LDA (VWN) run on titanium disulfide (P-3m1), +3% (0001) biaxial strain (remark: doubtful) finished: density of states within about 0.2 eV of the Fermi energy = 0.174 states/eV per atom
r²SCAN run on KMoIn2F6 (Fm-3m) finished: net magnetization = 0.30 μB per atom
vdW-DF2 run on BaSrCr2O6 (Fm-3m) finished: calculated energy band gap = 0.00 eV
PBEsol run on ReSnS2Te2 (Imm2), +0.5% biaxial strain in the (100) plane finished: density of states within about 0.4 eV of the Fermi energy = 0.399 states/eV per atom, elastic strain energy = 0.183 meV per atom, avg. in-plane stress (+ = tension) = 0.259 GPa
PBEsol run on HfZrTi2O8 (Cm), -2% strain applied along the [010] axis finished: elastic strain energy = 3.431 meV per atom, σ (uniaxial, tension positive) = -4.099 GPa
PBE run on LiAg2In (Fm-3m), at the lattice parameters of LiAg2Ge finished: density of states within about 0.2 eV of the Fermi energy = 0.263 states/eV per atom, mean Fermi velocity ⟨vF⟩ = 12.88 10⁵ m/s
PET-OMAD-S (machine-learned potential) run on ordered NbAs0.25P0.75 (Cm) finished: enthalpy of formation = -1.00 eV/atom
HSE06@PBE run on InGaAl4P6 (C222), +0.75% strain applied along the [010] axis finished: calculated minimum direct band gap = 2.258 eV
PBEsol run on MnZn4S5 (P3m1), -0.8% (11-20) biaxial strain finished: net magnetization = 0.50 μB per atom
revPBE+U run on Sr3Ti2PbO9 (P4/mmm) finished: hole eff. mass (directional harmonic avg.) = 0.545 mₑ
PBEsol run on CdCu3SnSiO8 (R3m), -1% (0001) biaxial strain finished: calculated energy band gap = 0.21 eV
SevenNet-l3i5 (machine-learned potential) run on NbMoRu3Co3 (Pm) finished: lowest Γ-point phonon frequency excluding acoustic modes (imaginary reported as negative) = 65.10 1/cm
MACE-MPA-0 (machine-learned potential) run on AlGaCO (R3m), 10 GPa finished: V/N = 11.5 Å^3/atom
PBE run on Y2CuGa8 (P4/mmm), +1% uniaxial strain along [100] finished: V/N = 19.0 Å^3/atom
PBE run on ZrSiC2 (P6_3mc) finished: electron effective mass = 0.24 mₑ
PBEsol run on Rb2PtC2 (P-3m1) finished: volumetric mass density = 5.035 g/cm³, average nearest-neighbor distance = 2.156 Å, lattice constant a = 5.350 Å, lattice parameter c = 5.189 Å, average Rb-site bond length (3 nearest neighbors) = 3.134 Å [experimental value: a = 5.369, c = 5.224 Å (diffraction)]
PET-OMAD-S (machine-learned potential) run on ScGa2AlN4 (Pm) finished: K0 = 171 GPa
PBEsol run on Ni3Cu3Sn2 (R3m) finished: volumetric mass density = 9.595 g/cm³, average nearest-neighbor distance = 2.557 Å, lattice constant a = 4.192 Å, lattice parameter c = 20.60 Å, average Ni-site bond length (14 nearest neighbors) = 2.739 Å
PET-OMat-S (machine-learned potential) run on NiPdSi2 (Pmn2_1) finished: lowest Γ-point phonon frequency excluding acoustic modes (imaginary reported as negative) = 101.0 1/cm
r²SCAN run on MoSe2, sheet finished: lattice constant a = 3.319 Å, average nearest-neighbor distance = 2.532 Å, distance between the outermost atomic planes = 3.311 Å, min. Se–1NN distance = 2.532 Å, longest Se–neighbour distance in the first coordination sphere = 2.532 Å
MEAM (force field) run on CsCl-type iron monoaluminide, -1.2% (001) biaxial strain (remark: without LO-TO splitting) finished: highest Γ-point phonon frequency = 234 1/cm
MACE-MPA-0 (machine-learned potential) run on Fe2CoNi2 (R-3m) finished: G_VRH = 53.18 GPa, modulus of elasticity (Hill average) = 144.1 GPa, C11 = 273.1 GPa, C12 = 119.0 GPa, C13 = 101.2 GPa, C33 = 304.2 GPa
PBEsol run on 4H-zinc sulfide, initially P63mc finished: average high-frequency dielectric constant = 6.056, directionally averaged long-wavelength refractive index = 2.461, extraordinary minus ordinary refractive index = 0.010 [experimental value: ZnS (phase not stated): electronic permittivity = 5; ZnS (sphalerite, F-43m): refractive index = 2.368 (visible); ZnS (wurtzite, P63mc): size of the birefringence = 0.004 (single crystal, at 1400 nm)]
MACE-MPA-0 (machine-learned potential) run on RhCuAl4 (I422), -2% uniaxial strain along [110] finished: V/N = 15.1 Å^3/atom